Compound, Space group, Case, lab value, Theory, Remark, Result
intermetallic Mg₄PdPtCu₆, R3̄m, superlattice with a 1 + 1 repeat, -, MACE-MPA-0 (machine-learned potential), -, bulk elastic modulus 100 GPa
Cu₂AlFeS₄ (copper aluminum iron sulfide), I4̄, -, -, r2SCAN, -, maximum spin magnetic moment on a single atom 3.588 μ_B
intermetallic BaRh₃Pb₂, P6/mmm, -, -, HISS, -, V/N 21.9 Å^3/atom
InAl2PSb2, Imm2, -, -, PBEsol, -, heat of formation -0.19 eV per atom
CuAu-ordered CuInS₂, -, -, CuInS2 (I-42d): formation enthalpy -221.7 kJ/mol, BEEF-vdW, -, heat of formation -0.54 eV per atom
CsAlBiH (cesium aluminum bismuth hydride), P3m1, -, -, HSE06, -, heat of formation -0.34 eV per atom
Mg₂YSiGe, Cmmm, superlattice with a 1 + 1 repeat, -, PET-OMat-S (machine-learned potential), -, bulk elastic modulus 63 GPa
intermetallic Ni₃HgAl₂, P4/mmm, -, -, v2-sregTM, -, D(E) averaged from about 0.4 eV below to about 0.4 eV above EF 0.480 states/eV per atom
intermetallic Hf₃Zr₃Ru₄Ir₂, Pmma, superlattice with a 2 + 2 repeat, -, SevenNet-0 (machine-learned potential), -, VRH shear modulus G 18.96 GPa; Young's modulus E in the Hill approximation 55.04 GPa; Hill-averaged Poisson ratio 0.452; longitudinal sound velocity vl (polycrystalline) 4.133 km/s; isotropic aggregate VS 1.229 km/s; θD^el 160.3 K
MnFeNi₄GaSi, P4/mmm, superlattice with a 3 + 3 repeat, -, PBEsol, -, ρ 8.246 g/cm³; mean nearest-neighbour (NN) spacing 2.466 Å; unit-cell parameter a 3.654 Å; unit-cell parameter c 20.06 Å; average distance from Ga to its 12 nearest neighbors 2.531 Å; average distance from Si to its 12 nearest neighbors 2.494 Å
intermetallic VFe₂NiPt, P2/m, superlattice with a 1 + 1 repeat, -, vdW-DF2, doubtful, D(E) averaged from about 0.4 eV below to about 0.4 eV above EF 1.211 states/eV per atom; spin polarization around the Fermi energy -15.64 %; maximum spin magnetic moment on a single atom 2.083 μ_B
NaLiTiCrSe₄, P2, superlattice with a 2 + 2 repeat, -, LAK, -, spin polarization around the Fermi energy 97.18 %; maximum spin magnetic moment on a single atom 3.257 μ_B
AlTe (aluminum telluride), P6₃/mmc, -, -, mBEEF, -, D(E) averaged from about 0.4 eV below to about 0.4 eV above EF 0.307 states/eV per atom
TaTiSi, P4/nbm, 2 + 2 superlattice, -, PBEsol+SOC, -, V/N 15.4 Å^3/atom
Rh3Co, Pm-3m, -, -, PBEsol, -, unit-cell parameter a 3.722 Å; ρ 11.84 g/cm³; mean nearest-neighbour (NN) spacing 2.632 Å; average distance from Co to its 12 nearest neighbors 2.632 Å
VWO4, P21/m, 4 + 4 superlattice, -, HISS, -, magnetic moment 0.23 μ_B/atom
BaPtSnGe2, I4mm, -, -, r2SCAN, -, heat of formation -0.68 eV per atom
LaScAl₂O₆ (lanthanum scandium aluminum oxide), P4/mmm, superlattice with a 1 + 1 repeat, -, MS2, -, electron effective mass m* 0.75 m_e
CdHgSe₂ (cadmium mercury selenide), P4/mmm, superlattice with a 3 + 3 repeat, -, r2SCAN, -, V/N 23.5 Å^3/atom
intermetallic ZrTiNi₂Pd₂, Cmm2, superlattice with a 2 + 2 repeat, -, r2SCAN, -, D(E) averaged from about 0.4 eV below to about 0.4 eV above EF 0.697 states/eV per atom
NbS2H, -, "sheet, two layers, turned 180°, S over Nb", -, HSE06+D3, -, calculated band gap 2.74 eV
Po₃AsP, P2/m, superlattice with a 1 + 1 repeat, -, r2SCAN+D3(BJ), -, average distance from P to its 6 nearest neighbors 2.920 Å; average distance from As to its 6 nearest neighbors 2.972 Å
Li₂Nb₂FeRuPb₂, P4̄m2, superlattice with a 1 + 1 repeat, -, SevenNet-0+D3(BJ) (machine-learned potential), -, VRH shear modulus G 28.81 GPa; Young's modulus E in the Hill approximation 80.93 GPa; Hill-averaged Poisson ratio 0.404; longitudinal sound velocity vl (polycrystalline) 4.159 km/s; isotropic aggregate VS 1.666 km/s; θD^el 225.7 K
HgAsP, R3m, -, -, PBEsol, -, calculated band gap 0.00 eV
intermetallic RhPtAg, P2/c, superlattice with a 2 + 2 repeat, -, r2SCAN, -, V/N 15.3 Å^3/atom
Ni₄GeSi, P4/mmm, -, -, r2SCAN, -, D(E) averaged from about 0.4 eV below to about 0.4 eV above EF 0.440 states/eV per atom
intermetallic Sc₂Cu₄Al₃Ga₃, P6/mmm, superlattice with a 1 + 1 repeat, -, r2SCAN-L, doubtful: it includes the strain energy of another functional's geometry, heat of formation -0.31 eV per atom
Nb₅RuSi₂ (niobium ruthenium silicide), P4̄m2, -, -, rev-vdW-DF2, doubtful: it includes the strain energy of another functional's geometry, heat of formation -0.43 eV per atom
Ni₂SnTe₂ (nickel tin telluride), -, "free-standing 2D crystal, 180°-twisted bilayer, Te-on-Ni stacking", -, r2SCAN+rVV10, -, calculated band gap 0.00 eV
Fe₄RbKSe₄ (iron rubidium potassium selenide), P4/mmm, superlattice with a 1 + 1 repeat, -, PBEsol+DMFT, -, calculated band gap 0.00 eV
Nb₂AgRuIr₂Cu₂, Pmmm, superlattice with a 2 + 2 repeat, -, PBEsol, -, heat of formation -0.06 eV per atom
Zn₄S₂SeTe, I4̄, -, -, HSE06, -, median optical transition energy E_med 6.624 eV